Formula, Space group, System, Method, Remark, Result, experiment
Ba2TiPbO6, Amm2, +3.6% biaxial strain in the (100) plane, SevenNet-l3i5 (machine-learned potential), -, mean atomic volume 16.0 Å3/atom, -
In2Al3As5, "C2, no. 5", -2% equibiaxial strain in (001), PBE, -, harmonic mean of the directional hole effective masses 0.160 m0; strain energy 7.136 meV per atom; mean in-plane normal stress in the tension-positive convention -2.264 GPa, -
ZrHfSiO6, "P2, no. 3", +3% strain applied along the [010] axis, PBEsol, -, maximum distance from Si to its first-shell neighbors 1.633 Å; ⟨ε⊥⟩ -1.329 %, -
Al9PtNi2, "P4/mmm, no. 123", -, PET-OMat-S (machine-learned potential), -, heat of formation -0.31 eV per atom, -
C2Si5, "Imma, no. 74", -, PET-OMat-S (machine-learned potential), -, heat of formation 0.32 eV per atom, -
AlLuO3, "P-3m1, no. 164", -, mBJ, -, harmonic mean of the directional hole effective masses 1.661 m0, -
NbMo3Se8, "Pmm2, no. 25", -, PW91, doubtful: it includes the strain energy of another functional's geometry, heat of formation -0.73 eV per atom, -
MoSn2, "P6222, no. 180", -, PBE, -, wavenumber of the lowest-lying optical phonon at the Brillouin zone centre (negative if imaginary) 74.01 1/cm, -
Zn8S7Se, "P3m1, no. 156", -, RPBE, doubtful: it includes the strain energy of another functional's geometry, heat of formation -0.67 eV per atom, -
MgNbC2, "P4/mmm, no. 123", -, PBEsol, -, calculated band gap 0.00 eV, -
In2ScAlN4, "I-42m, no. 121", -, PET-MAD-S 1.6 (machine-learned potential), -, wavenumber of the lowest-lying optical phonon at the Brillouin zone centre (negative if imaginary) 144.4 1/cm, -
Mn3Co6Ga2Si, "I4/mmm, no. 139", -, MACE-MPA-0 (machine-learned potential), -, mean atomic volume 11.6 Å3/atom, -
Bi3As5, R3m, -, PBEsol, -, mean atomic volume 26.1 Å3/atom, -
FeCrF5, "P-1, no. 2", -, PBE+U, -, mean atomic volume 13.6 Å3/atom, -
B2 TiPt, Pm-3m, at 6 GPa, AM05+SOC, -, electronic density of states near the Fermi level (within about 0.2 eV) 1.335 states/eV per atom; mean Fermi velocity ⟨vF⟩ 3.878 10⁵ m/s, -
W7Mo, "P-4m2, no. 115", -0.8% strain applied along the [001] axis, r2SCAN, -, electronic density of states near the Fermi level (within about 0.2 eV) 0.300 states/eV per atom, -
GeBiSb3Te7, "P3m1, no. 156", -, LDA, doubtful: it includes the strain energy of another functional's geometry, heat of formation -0.11 eV per atom, -
Te2MoO9, "P-3m1, no. 164", under an applied pressure of 3 GPa, HSE06@PBE, -, calculated band gap 2.19 eV, -
BaCd2S3, "Cmmm, no. 65", -, PBEsol, -, mean atomic volume 27.0 Å3/atom, -
TaW5, "P2/m, no. 10", -, PW91, -, mean atomic volume 16.5 Å3/atom, -
WSi2, Fm-3m, -, PW91, -, electronic density of states near the Fermi level (within about 0.2 eV) 0.806 states/eV per atom, -
19H-SiC, P3m1, -, CHGNet 0.3.0+D3(BJ) (machine-learned potential), -, mean atomic volume 10.3 Å3/atom, volume 10.34 Å³/atom (diffraction)
CSi2O6, "C2, no. 5", -, PBE, -, heat of formation -2.12 eV per atom, -
trigonal Te, "P3121, no. 152", -, PBE+D3(BJ), -, wavenumber of the lowest-lying optical phonon at the Brillouin zone centre (negative if imaginary) 80.96 1/cm, -